Calculated properties

According to DFT (PBEsol), SrCaAuBi (space group No. 216) has a theoretical Eg^dir of 0.250 eV.
According to HISS, Zn₃HgSn₈ (space group No. 221) has a volume per atom of 25.9 Å³/atom.
According to DFT (r2SCAN), Ti₂V₂Ir (space group No. 139) has a formation energy per atom of -0.48 eV per atom.
At the r²SCAN+D3(BJ) level, TaF₄ (space group No. 139) ((001) plane strained biaxially by -1%) shows a strain component in the direction normal to (001) of -0.153 %.
At the r²SCAN+D3(BJ) level, SiN₂ (space group No. 205) (ε_[111] = -1%, uniaxial) shows a volume per atom of 7.2 Å³/atom.
At the LDA+SOC level, Rh3Ir (space group Pm-3m) (-1.5% uniaxial strain along [001]) shows an average DOS within approximately ±0.2 eV of the Fermi level of 1.240 states/eV per atom and an avg. Fermi velocity vF of 4.881 10⁵ m/s.
According to r²SCANh, KInSe₂ (space group No. 119) has a theoretical Eg^dir of 2.123 eV. As measured, KInSe2 (C2/c) has an optical gap of 2.71 eV (at an unstated temperature, from a Tauc plot of absorption, on a film).
At the hybrid DFT (HSE06) level, CuInSSe (space group No. 24) shows a volume per atom of 23.1 Å³/atom.
According to DFT (r2SCAN), Hf4CN2 (space group I-4m2) has a volume per atom of 13.6 Å³/atom.
According to revTPSS, NaYRuH6 (space group F-43m) has a formation energy per atom of -0.47 eV per atom.
At the DFT (LDA) level, BSi₂P (space group No. 122) (remark: doubtful: the gap is so narrow that the bands may be inverted) shows an electron effective mass m* of 0.30 m_e.
According to r²SCAN0, chalcopyrite CuGaTe₂ has a volume per atom of 27.2 Å³/atom.